Computed values

Formula & Space group & Case & Method & Remark & Result & expt. \\
\hline
Ba2Ta2O7 & C2/m & neutral O vacancy (site 1 of 3), 33-atom cell & vdW-DF & - & calculated largest gap near E$_{F}$ 3.048 eV; calculated energy gap between occupied and unoccupied states 3.048 eV & - \\
Cd$_{6}$HgSe$_{7}$ & R3m, no. 160 & - & v2-sregTM & - & calculated largest gap near E$_{F}$ 0.447 eV; calculated energy gap between occupied and unoccupied states 0.447 eV & - \\
K$_{2}$PdO$_{2}$ & Cmc2$_{1}$, no. 36 & neutral missing palladium atom, 30-atom cell & DD-r²SCANH & doubtful & calculated largest gap near E$_{F}$ 1.787 eV & - \\
MgScTaO$_{5}$ & Amm2, no. 38 & - & PBEsol & - & calculated largest gap near E$_{F}$ 3.747 eV; calculated energy gap between occupied and unoccupied states 3.747 eV & - \\
cesium bismuth bromide (Cs$_{3}$Bi$_{2}$Br$_{9}$) & P$\bar{3}$m1, no. 164 & substitutional chlorine impurity at the bromine site (next to 1 Bi), 1 in 18 & TASK & doubtful: the cells may differ in a second way, such as a distortion that only some of them made, so their differences needn't come from the stated change & calculated largest gap near E$_{F}$ 3.732 eV; calculated energy gap between occupied and unoccupied states 3.732 eV & Cs3Bi2Br9 (P-3m1): band gap 2.56 eV (undoped) \\
ordered Ga$_{0.75}$Al$_{0.25}$Se & P6$_{3}$mc, no. 186 & neutral missing gallium atom (site 2 of 3), 48-atom cell & HSE06+D3(BJ) & - & calculated largest gap near E$_{F}$ 0.719 eV; calculated energy gap between occupied and unoccupied states 0.000 eV & - \\
KTlTe5 & Cm & Cs substituting for K, 1 in 4 & M06-SX & - & calculated largest gap near E$_{F}$ 0.810 eV; calculated energy gap between occupied and unoccupied states 0.810 eV & - \\
silver dicyanamide (AgC$_{2}$N$_{3}$) & Pnma, no. 62 & substitutional tellurium impurity at the silver site, 1 in 8 & DSH & doubtful: the run may have ended in a false, metastable or unconverged electronic or spin state & calculated largest gap near E$_{F}$ 3.426 eV; calculated energy gap between occupied and unoccupied states 0.000 eV; maximum local spin moment 0.510 Bohr magnetons & - \\
ordered PbSe$_{0.5}$Te$_{0.5}$ & Pmmn, no. 59 & - & HSE06 & - & calculated largest gap near E$_{F}$ 0.440 eV; calculated energy gap between occupied and unoccupied states 0.440 eV & PbSe0.5Te0.5 (alloy, Fm-3m): band gap 0.3 eV (300 K, optical gap) \\
In$_{3}$GaAl$_{2}$Sb$_{6}$ & P2, no. 3 & - & HSE06 & - & calculated largest gap near E$_{F}$ 0.867 eV; calculated energy gap between occupied and unoccupied states 0.867 eV & - \\
Sn2Ge3Te5 & Cm & neutral Te interstitial, 40-atom cell & HSE06 & - & calculated largest gap near E$_{F}$ 0.334 eV; calculated energy gap between occupied and unoccupied states 0.334 eV & - \\
PbCd$_{3}$S$_{4}$ & Pm, no. 6 & - & DD-r²SCANH & - & calculated largest gap near E$_{F}$ 2.235 eV; calculated energy gap between occupied and unoccupied states 2.235 eV & - \\